Simulation summary

Calculations on GeSiCSn (R3m) with DFT-PBE yield an atomic volume of 19.5 A^3/atom.

Calculations on TaTiMo10 (I4/mmm, no. 139) with PW91 yield an atomic volume of 16.0 A^3/atom.

With PET-OMAD-S (machine-learned potential), we obtain for ordered Sn0.5Ge0.5 (P63mc, no. 186) an atomic volume of 28.5 A^3/atom.

Experiment gives NaS (R-3m) a volume of 26.23 Å³/atom (diffraction). Calculations on α-NaS (P-62m) with PET-MAD-S 1.6 (machine-learned potential) yield an atomic volume of 22.3 A^3/atom.

With PET-OMat-S (machine-learned potential), we obtain for Ni4As3Bi (Imm2, no. 44) (remark: doubtful: it relaxed to a cell whose proportions differ from the given one's by over 8%) an atomic volume of 15.7 A^3/atom.

Calculations on BaSnF4 (P4/nmm) with PBE+D3(BJ) yield an atomic volume of 17.6 A^3/atom.

Calculations on Pb3CdSn2Te6 (Cmmm) with PET-OMat-S (machine-learned potential) yield an atomic volume of 33.6 A^3/atom.

With DFT-PBE, we obtain for RhCuAl4 (I422, no. 97) an atomic volume of 15.4 A^3/atom.

When CdS (P63mc) is measured, the volume is 25.12 Å³/atom (diffraction). Calculations on wurtzite CdS (P63mc) with PET-OMat-S (machine-learned potential) yield an atomic volume of 26.2 A^3/atom.

Calculations on Mg3Se2S (Cmc21, no. 36) with MACE-MPA-0 (machine-learned potential) yield an atomic volume of 25.9 A^3/atom.

Calculations on Rb2CaZnBr6 (Fm-3m, no. 225) with PET-MAD-S 1.6 (machine-learned potential) yield an atomic volume of 32.4 A^3/atom.

Calculations on Zn3CdTeSe2S (Cm) with Stillinger-Weber (force field) yield an atomic volume of 24.7 A^3/atom.

With DFT-PBEsol, we obtain for In2Ga2As3P (Cm, no. 8) an atomic volume of 24.8 A^3/atom.

Experimentally, BaSnO3 (Pm-3m) has a volume of 13.87 Å³/atom (diffraction). With DFT-PBE, we obtain for cubic BaSnO3 an atomic volume of 14.6 A^3/atom.

With MACE-MPA-0 (machine-learned potential), we obtain for Bi2GaSbTe6 (Cm, no. 8) an atomic volume of 33.9 A^3/atom.

Calculations on half-Heusler TiPdSn with MACE-MPA-0 (machine-learned potential) yield an atomic volume of 20.0 A^3/atom.

Calculations on HfZrCN (R3m, no. 160) with SevenNet-l3i5 (machine-learned potential) yield an atomic volume of 12.4 A^3/atom.

With DFT-PBEsol, we obtain for Fe2P-type Pt2Ge an atomic volume of 15.2 A^3/atom.

In experiments on NiS (P63/mmc), the volume is 13.71 Å³/atom (300 K, diffraction). With DFT-PBE, we obtain for α-NiS (P63/mmc) an atomic volume of 13.4 A^3/atom.

When AgPb4O4Cl (P4/n) is measured, the volume is 21.02 Å³/atom (diffraction). With rev-vdW-DF2, we obtain for AgPb4O4Cl (P4/n, no. 85) an atomic volume of 21.4 A^3/atom.

With DFT-PBE, we obtain for HfIr3Co2RhAs4 (Amm2, no. 38) an atomic volume of 15.1 A^3/atom.

Measurements on TiN (Fm-3m) find a volume of 9.49 Å³/atom (diffraction). With DFT-PBE, we obtain for rock-salt TiN an atomic volume of 9.6 A^3/atom.

Calculations on ordered Sc0.75In0.25N (Pm-3m, no. 221) with DFT-PBE yield an atomic volume of 11.9 A^3/atom.

With PET-OMat-S (machine-learned potential), we obtain for ordered In0.2Ga0.8Sb (Cm, no. 8) an atomic volume of 31.3 A^3/atom.